DFT results

With GFN1-xTB (tight binding), we obtain for rock-salt GaN (space group Fm-3m) a polycrystalline longitudinal elastic wave velocity v_l of 5.671 km/s, a polycrystalline shear wave velocity of 3.229 km/s and a Debye characteristic temperature from elastic data of 480.2 K. In experiments on GaN (P63mc), the transverse speed of sound is 4.44 km/s (from the single-crystal elastic constants) and the Debye temperature is 600 K (298 K). In experiments on GaN (wurtzite, P63mc), the longitudinal speed of sound is 8 km/s. Calculations on cubic GeTe with DFT (PBEsol) yield a polycrystalline longitudinal elastic wave velocity v_l of 4.263 km/s, a polycrystalline shear wave velocity of 2.660 km/s and a Debye characteristic temperature from elastic data of 295.7 K. When GeTe (R3m) is measured, the transverse speed of sound is 1.8 km/s (polycrystal, resonant ultrasound spectroscopy). When GeTe (rhombohedral, R3m) is measured, the longitudinal speed of sound is 3.384 km/s (ceramic, 300 K, ultrasonic flaw detector). When GeTe (trigonal, distorted NaCl, R3m) is measured, the Debye temperature is 205 K (calorimetric, three-dimensional Debye fit, 50 K to room temperature). Calculations on cubic perovskite SrZrO3 (at 4.5 GPa) with MACE-MPA-0 (machine-learned potential) yield a polycrystalline longitudinal elastic wave velocity v_l of 7.559 km/s, a polycrystalline shear wave velocity of 4.216 km/s and a Debye characteristic temperature from elastic data of 574.6 K. With r2SCAN meta-GGA, we obtain for cubic S (space group Pm-3m) (remark: doubtful) a polycrystalline longitudinal elastic wave velocity v_l of 6.039 km/s, a polycrystalline shear wave velocity of 2.340 km/s and a Debye characteristic temperature from elastic data of 307.6 K. In experiments on S (α, orthorhombic, Fddd), the Debye temperature is 527 K (298 K). With PET-OMAD-S (machine-learned potential), we obtain for MgO a polycrystalline longitudinal elastic wave velocity v_l of 9.657 km/s, a polycrystalline shear wave velocity of 5.963 km/s and a Debye characteristic temperature from elastic data of 928.4 K. When MgO (Fm-3m) is measured, the longitudinal speed of sound is 9.709 km/s (rock salt, 293 K, Hill average of single-crystal constants, resonance), the transverse speed of sound is 6.04 km/s (rock salt, polycrystal) and the Debye temperature is 946 K (limit as T approaches 0 K). With SevenNet-0 (machine-learned potential), we obtain for AlGa3N4 (space group Pm-3m) a polycrystalline longitudinal elastic wave velocity v_l of 8.158 km/s, a polycrystalline shear wave velocity of 4.071 km/s and a Debye characteristic temperature from elastic data of 644.6 K. Calculations on vacancy-ordered double perovskite Cs2WCl6 (space group Fm-3m) with PET-OMat-S (machine-learned potential) yield a polycrystalline longitudinal elastic wave velocity v_l of 2.095 km/s, a polycrystalline shear wave velocity of 1.168 km/s and a Debye characteristic temperature from elastic data of 120.6 K. With DFT-LDA, we obtain for cubic RuTe2 (space group Pa-3) (remark: doubtful) a polycrystalline longitudinal elastic wave velocity v_l of 5.227 km/s, a polycrystalline shear wave velocity of 3.089 km/s and a Debye characteristic temperature from elastic data of 364.4 K. Calculations on half-Heusler YNiSb with SevenNet-l3i5+D3(BJ) (machine-learned potential) yield a polycrystalline longitudinal elastic wave velocity v_l of 4.715 km/s, a polycrystalline shear wave velocity of 2.295 km/s and a Debye characteristic temperature from elastic data of 279.4 K. Calculations on cubic LiCo3C (space group Pm-3m) with PET-OMat-S (machine-learned potential) yield a polycrystalline longitudinal elastic wave velocity v_l of 6.641 km/s, a polycrystalline shear wave velocity of 3.631 km/s and a Debye characteristic temperature from elastic data of 554.5 K. Calculations on L12 LaPb3 (space group Pm-3m) with PET-OMat-S (machine-learned potential) yield a polycrystalline longitudinal elastic wave velocity v_l of 2.581 km/s, a polycrystalline shear wave velocity of 1.320 km/s and a Debye characteristic temperature from elastic data of 140.2 K. With MACE-MPA-0 (machine-learned potential), we obtain for cubic Cs2HfI6 (space group Fm-3m) a polycrystalline longitudinal elastic wave velocity v_l of 1.515 km/s, a polycrystalline shear wave velocity of 0.832 km/s and a Debye characteristic temperature from elastic data of 75.84 K.